Task: estimate the LDA+U result for NiAs2O6 (space group P-31m) (+2% biaxial strain parallel to (0001), zero out-of-plane strain).
Answer: largest local magnetic moment (spin contribution) 1.816 μ_B
Measurements on unstrained NiAs2O6 (P-31m) find an ordered moment of 2.11 μB (for Ni, neutron powder diffraction).

Q: What does DFT-r2SCAN give for pyrolusite (manganese(IV) oxide) (ε_[001] = +2%, uniaxial)?
A: The largest local magnetic moment (spin contribution) is 2.703 μ_B.
Experiment gives unstrained MnO2 (P42/mnm) an ordered moment of 2.34 μB (for Mn).